First-principles data

Within MACE-MPA-0 (machine-learned potential), La1 Na1 O6 Zr2 (Cm) (remark: without LO-TO splitting) is found to have a maximum zone-center phonon frequency (no LO-TO splitting) of 775 cm^-1.
Ge2 Pb1 Si1 (P3m1) (-0.75% axial strain in the [11-20] direction) was studied in SevenNet-l3i5 (machine-learned potential), where its energy relative to the unstrained structure equals 0.250 meV atom⁻¹ and its uniaxial stress (tension positive) equals -0.384 GPa.
Within PBE+D3(BJ), B1 Ga1 N1 P1 (R3m) is found to have an average volume per atom of 11.7 Å³ per atom.
K2NiF4-type Sr<sub>2</sub>CrO<sub>4</sub> (at a pressure of 6 GPa) was studied in r²SCAN+rVV10, where its average volume per atom equals 12.4 Å³ per atom. When Sr2CrO4 (Pna21) at ambient pressure is measured, the volume is 14.80 Å³/atom (diffraction).